DFT results

tetragonal RbAg2AsS4 (100) (I-42m) | DFT-r2SCAN | ionisation energy 5.07 eV
ZrSn2Se4 (Pbam), (110) surface | r²SCAN+rVV10 | ionisation energy 4.78 eV
trigonal AlSiSe3 (0001) (P-31m) | DFT-r2SCAN | ionisation energy 6.21 eV
Rb2Zn3SiP4 (Ibam), (001) surface | r²SCAN+rVV10 | ionisation energy 1.75 eV
chalcopyrite CdGeAs2 (110) | r²SCAN+rVV10 | ionisation energy 5.25 eV
orthorhombic Na2CdS2 (010) (Ibam) | r²SCAN+rVV10 | ionisation energy 5.09 eV
Cs2AgBiBr6 (Fm-3m), (111) surface | r²SCAN+rVV10 | ionisation energy 5.86 eV; vs measured: Cs2AgBiBr6 (cubic double perovskite (elpasolite), Fm-3m): ionisation energy = 6.22 eV (film, ultraviolet photoelectron spectroscopy)
tetragonal RaMnPF (001) (P4/nmm), non-spin-polarized | DFT-r2SCAN | ionisation energy 2.79 eV
CdBeSe2 (Pna21), (010) surface | r²SCAN+rVV10 | ionisation energy 6.14 eV
P2Te3O11 (P21/c), (100) surface | DFT-r2SCAN | ionisation energy 8.33 eV
orthorhombic CaGa2Te4 (011) (Cccm) | r²SCAN+rVV10 | ionisation energy 5.75 eV
Cu2MgSiS4 (Pmn21), (010) surface | DFT-r2SCAN | ionisation energy 5.29 eV